Experimentally, VMoO5 (P4/n) has a volume of 13.30 Å³/atom (diffraction). Within r²SCAN+D3(BJ)-ATM, VMoO₅ in P4/n, No. 85 is found to have a volume of 13.0 A^3/atom.

Ta₃NbAs₄ in C2, No. 5 was studied in DFT-HSE06, where its volume equals 17.2 A^3/atom.

Ge₃S₄Te₂ in P3̄m1, No. 164 was studied in rVV10, where its bulk modulus equals 38 GPa.

Within DD-r²SCANH, MgH₄O₂I₂ in C2/m, No. 12 is found to have a calculated band gap of 6.44 eV.